DFT results

With r²SCAN, we obtain for Lu$_6$IrO$_{12}$ (space group R$\bar{3}$) an atomic volume of 13 Å³/atom.
Calculations on 3R-InSe with r2SCAN+rVV10 yield an atomic volume of 29 Å³/atom.
With r²SCAN, we obtain for ferroelectric orthorhombic HfO$_2$ an atomic volume of 11 Å³/atom. In experiments on HfO2 (P21/c), the volume is 11.53 Å³/atom (diffraction).
Calculations on Ba$_4$Mn$_3$ScO$_{12}$ (space group R$\bar{3}$m) with r²SCAN yield an atomic volume of 13 Å³/atom.
Calculations on GeAt2 (space group P-3m1) with r2SCAN+rVV10 yield an atomic volume of 38 Å³/atom.
Calculations on YbSe$_2$ (space group P4/nmm) with r²SCAN yield an atomic volume of 23 Å³/atom.
With r²SCAN, we obtain for Na4Ag2BiP (space group Amm2) an atomic volume of 24 Å³/atom.
Calculations on lammerite (Cu$_3$(AsO$_4$)$_2$) (space group P2$_1$/c) with r²SCAN yield an atomic volume of 11 Å³/atom. When Cu3(AsO4)2 (P21/c) is measured, the volume is 11.85 Å³/atom (diffraction).
Calculations on Li$_5$TaO$_5$ (space group C2/m) with r²SCAN yield an atomic volume of 10 Å³/atom.
Calculations on a random substitutional alloy of Zr$_x$Ti$_{1-x}$Si (x = 0.75) (space group Pnma) with r²SCAN yield an atomic volume of 17 Å³/atom.
With r²SCAN, we obtain for a random substitutional alloy of Al$_{3.75}$Ru$_{0.25}$C$_3$ (space group R$\bar{3}$m) an atomic volume of 12 Å³/atom.
Calculations on Y$_6$Zn$_{23}$P (space group Fm$\bar{3}$m) with r²SCAN yield an atomic volume of 17 Å³/atom.